First-principles data

Bi3AsSeSTe4, sheet by PBE0@PBE -> calculated band gap 1.83 eV
GaAl4P5 (Imm2) by PBE0@PBE -> calculated band gap 2.86 eV
gamma-silicon nitride, +5.4% shear strain between [001] and [110] by AM05 -> calculated band gap 2.46 eV; vs measured: unstrained Si3N4 (cubic spinel, Fd-3m): band gap 4.8 eV (powder, soft X-ray absorption and emission spectroscopy)
MoWO6 (P4mm), -0.8% biaxial strain in the (001) plane by PBE0@PBE -> calculated band gap 2.37 eV
BeZnSeTe (P3m1) by HSE06@PBE -> calculated band gap 2.09 eV
rock-salt cadmium sulphide (Fm-3m) by GW (G0W0 from PBE) -> calculated band gap 0.98 eV; vs measured: CdS (greenockite, P63mc): band gap 2.4 eV
Pb2ZrTiS6 (Amm2) by GW (G0W0 from PBE) -> calculated band gap 1.34 eV
SZO (Pnma), -1.5% uniaxial strain along [010] by MS2 -> calculated band gap 4.18 eV
GaAlN2 (Pmn2_1), at 6 GPa by PBE -> calculated band gap 2.86 eV
PbSiCSn (Cm) by AM05 -> calculated band gap 0.00 eV
Pb2TiSnO6 (Amm2) by PW91 -> calculated band gap 2.25 eV
GeSi3 (P-4m2) by PBEsol -> calculated band gap 0.24 eV